First-principles data

[r²SCAN] Ru3Ir5 (Amm2), point defect Cu_Ru (site 1 of 3), with 16.7% copper: lattice constant a = 4.342 Å, lattice constant b = 5.451 Å, lattice constant c = 9.424 Å, mean distance from the doped site to its 12 nearest neighbours = 2.705 Å, change in volume per atom = -0.629 %
[PW91] NiCu4 (C2/m), (100) face, 10.7 Å thin film: density of states within about 0.2 eV of the Fermi level = 0.483 states/eV per atom
[PBEsol] GeSe2 (germanium diselenide) (Fdd2): lattice constant a = 12.40 Å, lattice constant b = 23.55 Å, lattice constant c = 7.081 Å, density = 4.445 g/cm³, mean distance to the nearest neighbour = 2.374 Å, shortest distance between two atoms = 2.368 Å; vs observed: GeSe2 (layered, α-GeS2 type, P21/c): density 4.39 g/cm³
[r²SCAN] ThPd2Si2, (100) film, about 10 Å thick, with Mn for the outermost Pd: work function = 4.05 eV
[LDA] ordered AlSe0.75S0.25 (P3m1), neutral point defect V_Se (site 3 of 3), 32-atom simulation cell, with respect to the elemental phases (remark: doubtful: it includes the strain energy of another functional's geometry): formation energy = 3.26 eV
[PBEsol] β-LiPb, (110) face, 17.6 Å thin film (remark: doubtful: it includes the strain energy of another functional's geometry): surface energy = 0.56 J/m2
[PBEsol] CdCr2Se4 (cadmium chromium selenide) (I4_1/amd), point defect Al_Cd, 1 in every 4 substituted (remark: doubtful: the moment doesn't fit the electron count, so bands are partly filled on this k-mesh): net spin moment of the cell = 24.22 μB, largest spin moment on one atom = 2.972 μB
[PBEsol] CsNiCl3 (P63/mmc): volume = 25.5 Å³/atom; vs observed: volume 25.93 Å³/atom (100 K, diffraction)
[PBEsol] Ga4Al2P3N3 (Pm): mean distance from P to its 4 nearest neighbours = 2.286 Å
[LDA] TiMoSi4 (F222), (110) surface, 4.0 Å film: density of states within about 0.2 eV of the Fermi level = 0.630 states/eV per atom
[revPBE] VS2O8 (R3): calculated widest gap near the Fermi level = 1.268 eV, calculated gap between filled and empty levels = 0.000 eV
[PBE] ZrCS (C2/m), (010) face, 5.4 Å thin film: mean distance to the nearest neighbour = 1.943 Å, distance between the film's outermost nuclei = 4.603 Å, shortest distance between two atoms = 1.317 Å
[SevenNet-l3i5 (machine-learned potential)] Ge2SiN4 (Cc), neutral point defect V_Si, 28-atom simulation cell, with respect to the elemental phases: formation energy = 10.24 eV
[PBE] RuPtAuCu (Pmm2), (110) face, 4.5 Å thin film: density of states within about 0.2 eV of the Fermi level = 1.218 states/eV per atom, spin polarisation near the Fermi level = 8.08 %, largest spin moment on one atom = 0.306 μB
[LDA] Ge3C (P-4m2): density of states within about 0.4 eV of the Fermi level = 0.109 states/eV per atom
[PBEsol] TiTaC2 (R-3m), neutral point defect N_i, simulation box of 28 atoms: largest shift of a host atom = 0.166 Å
[PBE] β-silicon carbide, point defect B_Si, 1 in every 27 substituted: lattice constant a = 4.368 Å, mean distance from the doped site to its 4 nearest neighbours = 1.765 Å, change in volume per atom = -1.224 %
[rVV10] ordered Zn0.25Cd0.75Se (I-42m), sheet, 1L nanosheet: electron affinity = 4.29 eV
[PBEsol] Zn2Al3 (Immm): lattice constant a = 2.818 Å, lattice constant b = 3.910 Å, lattice constant c = 14.10 Å, density = 4.527 g/cm³, mean distance to the nearest neighbour = 2.785 Å, shortest distance between two atoms = 2.785 Å
[PBE] TiSi3C4 (P3m1), (11-20) face, 7.8 Å thin film: calculated band gap = 0.76 eV
[LDA] ordered ZnSe0.5Te0.5 (P3m1), (11-20) face, 4.1 Å thin film: ionization energy = 5.84 eV
[PBE] In6Sn (C2/m), (100) face, 11.2 Å thin film: density of states within about 0.2 eV of the Fermi level = 0.579 states/eV per atom
[r²SCAN] LaCo2Ge2 (I4/mmm): density of states within about 0.2 eV of the Fermi level = 0.734 states/eV per atom
[PET-OMat-S (machine-learned potential)] Ti3Co2NiSi3 (Amm2): formation energy = -0.78 eV/atom